DFT results

| Formula | Symmetry | Case | Method | Result | observed |
|---|---|---|---|---|---|
| As2O6Ra | C2, no. 5 | - | r²SCAN+rVV10 | E_f -1.83 eV per atom | - |
| LiVS2 (lithium vanadium disulfide) | P31m, no. 157 | non-spin-polarized | r²SCAN+rVV10 | computed electronic band gap 0.70 eV | - |
| B2IrW2 | Pnnm, no. 58 | - | Meep, on r²SCAN | contrast of the reticle's dense line/space pattern 94.4 %; mask's best-focus shift between two pitches 5.6 nm | - |
| GaK2O10V3 | Pna21, no. 33 | - | r²SCAN+U | density 3.30 g/cm³; energy relative to competing phases 15 meV per atom | - |
| Bi3Ge3LaS3Se9 | R3c, no. 161 | temperature: 450 | DFT (r2SCAN) | r2SCAN-BTE phonon thermal conductivity at 450 K, maximised over all directions 0.28 W m-1 K-1; isotopically pure average lattice thermal conductivity at 450 K (r2SCAN, BTE) 0.27 W m-1 K-1; four-phonon contribution to the total scattering rate of heat-carrying phonons at 450 K (BTE, r2SCAN) 25.0 %; MFP below which phonons contribute 50% of κ_lat at 450 K (r²SCAN, BTE) 4.9 nm; lattice contribution to the thermal conductivity along a at 450 K (Boltzmann transport, r2SCAN functional) 0.26 W m-1 K-1; lattice thermal cond. κ_latt ∥ b (T = 450 K, r2SCAN, Boltzmann eq.) 0.26 W m-1 K-1 | - |
| HfTi3O8 | Cm | - | HSE06+D3 | net spin moment 0.00 μB/atom | - |
| NaAgIn2Se4 | R-3m | - | DFT (r2SCAN) | computed Eg (direct) 0.59 eV | - |
| SeTe2 | P2/c, no. 13 | temperature: 300, bands: hse06, carriers: holes, doping: 19 | AMSET without the carriers' screening of phonons (r²SCAN's bands fitted to HSE06's, with spin-orbit coupling) | polar optical phonon scattering rate of holes in the pure crystal at room temperature 16.4 per ps; AMSET thermopower at room temperature for 10¹⁹ cm⁻³ hole doping 364 uV/K | - |
| InNSc2 | P63/mmc, no. 194 | - | DFT (r2SCAN) | E_f -1.33 eV per atom | - |
| Ba4O16P4Zr | R-3m, no. 166 | - | DFT (r2SCAN) | volume per atom 14.7 Å³ per atom | - |
| LiBaN | Pnma | - | r²SCAN+rVV10, from the elastic constants | longitudinal sound velocity vl (polycrystalline average) 3.52 km/s; shear-wave speed in the polycrystal 1.50 km/s; Debye temperature (TD) derived from the elastic tensor 174 K | - |
| Sb2Te3 (antimony(III) telluride) | C2/m, no. 12 | - | r²SCAN+rVV10 | E_f -0.13 eV per atom | Sb2Te3 (R-3m): formation enthalpy = -59.05 kJ/mol (powder, 298 K, EMF with glycerol electrolyte) |
| AlNbO5Sr | C2/c, no. 15 | - | hybrid DFT (HSE06) | computed electronic band gap 4.73 eV | - |
| MgS5Zn4(11-21) slab | P3m1, no. 156 | - | DFT (r2SCAN) | surface energy γ 0.60 J/m^2 | - |
| LiBe5NOF12 | P1 | (10-1) surface | r²SCAN+rVV10 | surface energy γ 0.40 J/m^2 | - |
| HfO4Sr2 | Pbca, no. 61 | temperature: 300 | DFT (r2SCAN) | κL,c(300 K) from DFT (r2SCAN) + phonon BTE 1.61 W m-1 K-1 | - |
| HfN4W2(110) slab | Pnnm, no. 58 | - | DFT (r2SCAN) | surface energy γ 2.54 J/m^2 | - |
| FeSeS | Pbca | (100) surface, no spin | r²SCAN+rVV10 | surface energy γ 1.09 J/m^2 | - |
| Ag4Au5Fe2Ir | P4/mmm, no. 123 | - | DFT (r2SCAN) | site magnetic moment (max.) 3.28 μ_B; μ0M 0.00 T; absolute DOS spin polarization at EF 0.00 %; lowest energy among non-FM spin configurations, referenced to FM -101 meV per magnetic atom | - |
| AgAs2AuTe2 | Cc, no. 9 | - | r²SCAN+rVV10 | net spin moment 0.00 μB/atom | - |
| delafossite CuLaO2 | R-3m, no. 166 | - | DD-r²SCANH with spin-orbit coupling | computed electronic band gap 4.48 eV | - |
| B4NbY(010) slab | Pbam, no. 55 | - | DFT (r2SCAN) | work function Φ 4.27 eV | - |
| MgZr3 | Pm-3m | - | DFT (r2SCAN) | density 5.51 g/cm³; energy relative to competing phases 56 meV per atom; E_coh 4.65 eV per atom; total density of states (TDOS) at EF 0.96 per eV per atom | - |
| BLaMoO6 | P21, no. 4 | - | r²SCAN, Reuss's bound at 300 K | BR (300 K, r2SCAN) 91.3 GPa | - |
| AuIn2Li | Fm-3m, no. 225 | - | G0W0@r²SCAN | hot-electron lifetime at 2 eV (G0W0) 10.9 fs; G0W0 electron inelastic scattering length at 2 eV 12.4 nm; G0W0 electron inelastic scattering length at 5 eV 3.2 nm; inelastic lifetime τ of 2 eV holes in the G0W0 approximation 14.0 fs; hole IMFP at 2 eV (G0W0) 16.1 nm | - |
| HfS4SnSr | Pnma, no. 62 | - | r²SCAN+rVV10 | elastic shear modulus 33 GPa; Young's modulus E 83 GPa | - |
| Au4HfSc | P4/mmm, no. 123 | spin-orbit: if heavy | the bands' velocities (r²SCAN, with PBEsol's spin-orbit correction) | plasma frequency (r2SCAN, with any SOC correction) 3.59 eV | - |
| InSn4Sr(100) slab | Immm, no. 71 | - | DFT (r2SCAN) | work function Φ 3.83 eV | - |
| CdSSeZn | P3m1, no. 156 | - | hybrid DFT (HSE06) | computed electronic band gap 2.29 eV | Cd0.5Zn0.5S0.5Se0.5 (wurtzite, P63mc): band gap = 2.43 eV (film, 300 K, optical transmission) |
| AgCdSbSe4 | I-4, no. 82 | - | r²SCAN+rVV10 | density 5.73 g/cm³; energy relative to competing phases 56 meV per atom; E_coh 2.88 eV per atom | - |
| Ge3As4 | Pnma | (100) surface | DFT (r2SCAN) | surface energy γ 0.37 J/m^2 | - |
| defect pyrochlore KTO | - | - | DFT (r2SCAN) | density 6.02 g/cm³; E_coh 6.35 eV per atom | KTaO3 (perovskite type, Pm-3m): density = 7.013 g/cm³ (X-ray cell volume) |